Simulation summary

crystal & space group & case & functional & remark & result & measured \\
\hline
Li$_2$O$_3$Po & C2/c & - & r²SCAN & - & electronic permittivity 5.62; lowest optical vibration -134 cm⁻¹; highest vibration at Γ, with the longitudinal shift 652 cm⁻¹ & - \\
Cl$_8$PdZr & P2 & - & HSE06+D3 & - & calculated band gap 2.4 eV & - \\
NbSe$_3$ & Immm & - & r²SCAN+rVV10 & - & magnetic moment 0.0 μB/atom & - \\
Sr3Al4Ge4 & Immm & - & r²SCAN, from the optical spectrum & - & plasma energy of the free electrons 3.55 eV & - \\
H$_6$K$_2$LiSc & Fm$\bar{3}$m & - & the Bethe-Salpeter equation (on r²SCAN's bands) & - & binding energy of the lowest singlet exciton by the Bethe-Salpeter equation 1.763 eV; height of the first bright exciton above the lowest singlet 139 meV; separation of the lowest singlet from the first that isn't dark 139 meV; total oscillator strength of the first bright exciton 3.63 per nm³; best-polarised oscillator strength of the first bright exciton 3.6 per nm³; height of the lowest singlet exciton above the lowest triplet 267.0 meV & - \\
As$_2$CaMn$_2$ & P$\bar{3}$m1 & - & r²SCAN, averaged at 300 K & - & mean hole mass 0.46 mₑ & - \\
Cu$_2$KS$_2$ & I4/mmm & - & r²SCAN & - & density 3.98 g/cm³; states at Fermi level 0.60 per eV per atom & - \\
CaH$_3$Ru & Pm$\bar{3}$m & - & r²SCAN & - & resistivity at 300 K of a square wire 8 nm wide in r2SCAN 5.6 μΩ cm & - \\
Sr2PdO3 & Immm & - & r²SCAN with independent particles and r²SCAN's gap, where absorption reaches 1 per μm & by direct transitions alone, 1.56 eV above the indirect gap & photon energy at which absorption reaches 1 per μm 2.14 eV & - \\
O$_3$SnSr & R$\bar{3}$ & - & HSE & - & formation energy -2.2 eV/atom & - \\
Ti2NbC3 & P63/mmc & - & a learned potential, which relaxed it where DFT didn't & - & volume, as a learned potential alone relaxes it 10.58 Å³ per atom; formation energy, as a learned potential alone relaxes it -0.726 eV per atom; energy above rivals, as a learned potential alone relaxes it 143 meV per atom & - \\
CuFeS$_2$ & I$\bar{4}$2d & - & r²SCAN+rVV10 & - & hole mass in the heaviest direction 2.46 mₑ; holes' distance to the next band at their edge 0.07 eV; electrons' least distance to the next band, among the states near their edge 0.14 eV; holes' least distance to the next band, among the states near their edge 0.01 eV & - \\
NaCl-type HNa & - & - & r²SCAN+rVV10 & - & volume 14 Å³/atom & volume = 14.53 Å³/atom (diffraction) \\
ThGeTe & I4/mmm & - & r²SCAN+rVV10 & - & formation energy -1.1 eV/atom & - \\
KReO4 & I41/amd & - & r²SCAN & without LO-TO splitting & highest zone-center phonon 1009 cm-1 & - \\
MoSbTc & F$\bar{4}$3m & - & r²SCAN & - & volume 19 Å³/atom & - \\
NdO$_4$Pa & P4/mmm & - & r²SCAN & - & volume 14 Å³/atom & - \\
RbSmTe2 & R-3m & - & self-consistent phonons (a learned potential corrected by PBEsol, on DFT's structure as the potential relaxed it when warm) & - & vibrational free energy at 300 K by SCPH in a potential corrected to PBEsol -71.9 meV per atom; volume at 300 K by SCPH in a potential corrected to PBEsol 37.70 Å³ per atom; anharmonicity σ at 300 K by SCPH as relaxed by a learned potential corrected to PBEsol 0.26 & - \\
double perovskite Ba$_2$MgO$_6$W & Fm$\bar{3}$m & temperature: 300 & r²SCAN+U & - & share of the heat-carrying phonons' scattering that is by four-phonon collisions at 300 K by the Boltzmann equation in r2SCAN+U 6 %; free path beyond which half of the heat is carried at 300 K by the Boltzmann equation in r2SCAN+U 37.7 nm & - \\
Bi$_2$CCa$_6$O & Fm$\bar{3}$m & - & r²SCAN+rVV10 & - & magnetic moment 0.0 μB/atom & - \\
Br$_8$Ga$_2$Mg & P$\bar{3}$ & - & r²SCAN+rVV10 & - & highest vibration at Γ, without the longitudinal shift 319 cm⁻¹; frequency of the strongest Raman line 203 cm⁻¹; scattering efficiency of the strongest Raman line above 50 cm⁻¹ 299.0 10⁻⁹ per cm and steradian; scattering efficiency of all the Raman lines above 50 cm⁻¹, longitudinal ones aside 1043.7 10⁻⁹ per cm and steradian; share of the strongest Raman line in the area of all above 50 cm⁻¹, longitudinal ones aside 29 % & - \\
H$_2$NiPd & I4$_1$/amd & - & r²SCAN & - & density 9.21 g/cm³; energy above competing phases 75 meV/atom; cohesive energy 3.34 eV/atom; states at Fermi level 0.31 per eV per atom & - \\
GeN$_2$Ti$_3$ & R3m & - & r²SCAN & - & calculated band gap 0.0 eV & - \\
rhombohedral CaO$_4$U & - & temperature: 300 & Boltzmann equation in PET-OMat, on a structure that the potential relaxed and DFT didn't & - & share of the lattice thermal conductivity that is tunnelling between modes at 300 K by the Boltzmann equation in a learned potential 4 %; share of the heat-carrying phonons' scattering that is by four-phonon collisions at 300 K by the Boltzmann equation in a learned potential 5 %; free path beyond which half of the heat is carried at 300 K by the Boltzmann equation in a learned potential 14.3 nm & - \\